We ran PBE on Ga3 Ni2 (P3̄m1, trigonal) and found that its calculated band gap is 0.00 eV.

We ran PBEsol+SOC on Ag1 In1 Te2 (P4̄2₁m, tetragonal) and found that its calculated band gap is 0.00 eV. When Ag1 In1 Te2 (I-42d) is measured, the band gap is 0.95 eV (300 K, thermal gap).

When orthorhombic ZnGeN2 (Pna21) is calculated with PBE, the calculated band gap is 1.68 eV. Experiment gives it a band gap of 3.2 eV.

When rock-salt GeTe is calculated with PBE, the calculated band gap is 0.36 eV. In experiments on GeTe (R3m), the optical gap is 0.8 eV (crystalline, approximate absorption edge, probably Burstein-shifted above the true gap).

We ran HSE06@PBE on cubic K₃Sb (pressure: 3 GPa) and found that its calculated band gap is 2.44 eV. Experiment gives K3Sb (cubic, Fm-3m) a band gap of 1.4 eV (p-type photocathode).

When cotunnite-type SnCl₂ (Pnma, orthorhombic) (biaxial ε_∥ = +3%, (100) plane) is calculated with rev-vdW-DF2, the calculated band gap is 3.01 eV. In experiments on unstrained SnCl2 (Pnma), the band gap is 3.9 eV (300 K, diffuse reflectance).

When I1 P1 Pb1 Sr1 (Pmm2, orthorhombic) is calculated with PBE0, the calculated band gap is 1.30 eV.

We ran LDA on Au1 Ga1 Sb2 Te5 (P3̄m1, trigonal) (+4.5% [0001]/[11̄00] shear strain) and found that its calculated band gap is 0.00 eV.

We ran HSE06@PBE on ordered MoTe₁.₇₅S₀.₂₅ (Cm, monoclinic) and found that its calculated band gap is 0.97 eV.

When Ga1 In1 O3 (Cm, monoclinic) is calculated with HSE06@PBE, the calculated band gap is 2.54 eV. In the lab, Ga1 In1 O3 (β-Ga2O3 type, C2/m) shows a band gap of 3.3 eV (approximate).

When Re1 S4 Ta1 (P6̄m2, hexagonal) is calculated with r2SCAN+rVV10, the calculated band gap is 0.00 eV.

When HfCo5NiGe6 (Cmm2) (at 5 GPa) is calculated with r2SCAN, the calculated band gap is 0.00 eV.

We ran TPSS on Al1 Bi4 Cd1 Sr2 (I4̄m2, tetragonal) (biaxial ε_∥ = -4.5%, (001) plane) and found that its calculated band gap is 0.00 eV.

We ran HSE06@PBE on rock-salt CaS (Fm3̄m, cubic) (pressure: 2 GPa) and found that its calculated band gap is 3.52 eV. As measured, CaS (Fm-3m) at ambient pressure has a band gap of 4.41 eV.

We ran LAK on O1 Zn1 (P4₂/mnm, tetragonal) and found that its calculated band gap is 1.38 eV. Experimentally, O1 Zn1 (P63mc) has a band gap of 3.37 eV (300 K).

When YAlO3 (I4/mcm) is calculated with GW (G0W0@PBE), the calculated band gap is 5.52 eV.